First-principles data

1. CeAg3F7 [Cm]: hybrid DFT (HSE06) calculated energy band gap 2.4 eV
2. Cs3K2AgSb2 [R-3m]: hybrid DFT (HSE06) calculated energy band gap 1.8 eV
3. Br4Cl2TcTl2 [No. 12]: hybrid DFT (HSE06) calculated energy band gap 2.5 eV
4. Pb2HfS4 [Pbam]: hybrid DFT (HSE06) calculated energy band gap 1.8 eV
5. Cu2O24P6Ti3V [No. 1]: hybrid DFT (HSE06) calculated energy band gap 0.1 eV
6. H4NO7V3 [No. 2]: hybrid DFT (HSE06) calculated energy band gap 2.2 eV
7. AlGa2Ti [No. 119]: DFT (r2SCAN) calculated energy band gap 0.0 eV
8. Al3NO3 [No. 166]: hybrid DFT (HSE06) calculated energy band gap 5.9 eV
9. BaGe3Pd5 [No. 63]: hybrid DFT (HSE06) calculated energy band gap 0.0 eV
10. C16H10Fe2N2O5S [No. 2]: r2SCAN+rVV10 calculated energy band gap 2.4 eV
11. K2ErBiSe4 [P2/m]: hybrid DFT (HSE06) (remark: 4f levels left out) calculated energy band gap 2.5 eV
12. C16H10CrO6S [P21/m]: hybrid DFT (HSE06) calculated energy band gap 2.8 eV
13. FeMn2NZn [No. 123]: DFT (r2SCAN) calculated energy band gap 0.0 eV
14. (NO2)BF4 [P21/c]: hybrid DFT (HSE06) calculated energy band gap 5.9 eV
15. Ag2AsNi2O6 [No. 12]: hybrid DFT (HSE06) calculated energy band gap 0.0 eV
16. As2FeU [No. 129]: DFT (r2SCAN) calculated energy band gap 0.0 eV
17. H4Li2O6Te [No. 15]: hybrid DFT (HSE06) calculated energy band gap 5.1 eV
18. MnNa2PuS4 [No. 10]: hybrid DFT (HSE06) calculated energy band gap 1.3 eV
19. barium orthothiosilicate [No. 40]: hybrid DFT (HSE06) calculated energy band gap 4.1 eV
20. GdO4Pd2 [No. 88]: hybrid DFT (HSE06) calculated energy band gap 0.0 eV
21. As5La6P [No. 12]: hybrid DFT (HSE06) calculated energy band gap 0.0 eV
22. h-lutetium manganite [No. 185]: hybrid DFT (HSE06) calculated energy band gap 2.6 eV; vs measured: band gap 1.1 eV (single crystal, onset of optical conductivity)
23. FHK [No. 12]: hybrid DFT (HSE06) calculated energy band gap 8.1 eV
24. Bi2FeTiO6 [P1]: hybrid DFT (HSE06) calculated energy band gap 2.2 eV